Calculated properties

Co₂Fe (P3̄m1, #164) / PW91 / net spin moment: 1.93 Bohr magnetons per atom
L12 Co₃Ti (Pm3̄m, #221) / DFT (PBEsol) / net spin moment: 0.69 Bohr magnetons per atom
NbVO₄ (Imm2, #44) / LAK / net spin moment: 0.33 Bohr magnetons per atom
PtVTe₄ (P2/m, #10), (001)-plane biaxial strain: -3%, cell clamped out of plane / DFT (PBE) / net spin moment: 0.28 Bohr magnetons per atom
Cr₄ZrHfN₆ (P3m1, #156) / DFT (PBEsol) / net spin moment: 0.78 Bohr magnetons per atom
Sr3Fe2O5Br2 (I4/mmm) / DFT (LDA) / net spin moment: 0.63 Bohr magnetons per atom
CoCu (Cmmm), at 20 GPa / vdW-DF-cx / net spin moment: 0.74 Bohr magnetons per atom
CrNaSe₂ (C2/m, #12), at p = 3 GPa / mBJ (remark: not the ground state) / net spin moment: 0.00 Bohr magnetons per atom; vs measured: CrNaSe2 (R-3m) at ambient pressure: saturation moment per atom = 0.75 μB (single crystal, in a saturating field, 2 K, SQUID magnetometry)